Q: What does DFT-PBEsol give for YCu3Te3 [R-3]?
A: The E$_{form}$ is -0.5 eV atom⁻¹.

Task: estimate the DFT-PBE result for HfSnS$_4$ [#15].
Answer: calculated band gap 0.9 eV

Q: What does DFT-PBEsol give for CoNiSi2 [Pmn21] (+3% biaxial strain in the (100) plane)?
A: The longest center-to-vertex distance in the Si coordination polyhedron is 2.599 Å and the strain along the (100) plane normal is -5.080 %.

Measurements on PbF2 (Fm-3m) find a volume of 18.02 Å³/atom (diffraction).
Task: estimate the DFT-PBE result for lead fluoride [#19].
Answer: volume per atom 20 Å^3/atom

Q: What does DFT-PBE give for GaAl$_2$PAs$_2$ [#156]?
A: The unit-cell edge length a is 4.000 Å, the lattice constant c is 9.807 Å, the mass per unit volume is 3.721 g/cm³, the average nearest-neighbour interatomic distance is 2.433 Å, the smallest first-neighbour distance of arsenic is 2.461 Å and the longest center-to-vertex distance in the As coordination polyhedron is 2.484 Å.

Q: What does PET-OMat-S (machine-learned potential) give for PtCuSn2 [P-3m1] (-1% biaxial strain in the (0001) plane)?
A: The strain energy is 1.736 meV per atom and the mean in-plane stress (negative in compression) is -1.389 GPa.

Q: What does PET-OMat-S (machine-learned potential) give for NiAg$_3$ [#221] (at the lattice parameters of PtAg$_3$)?
A: The G$_{VRH}$ is 22.96 GPa, the Hill-averaged Young's modulus is 62.41 GPa, the elastic constant C$_{11}$ is 88.67 GPa, the elastic constant C$_{12}$ is 66.23 GPa, the elastic constant C$_{44}$ is 36.94 GPa and the ν$_H$ is 0.359.

Q: What does PET-OMAD-S (machine-learned potential) give for Ti$_4$C$_3$N [#221]?
A: The volume per atom is 10 Å^3/atom.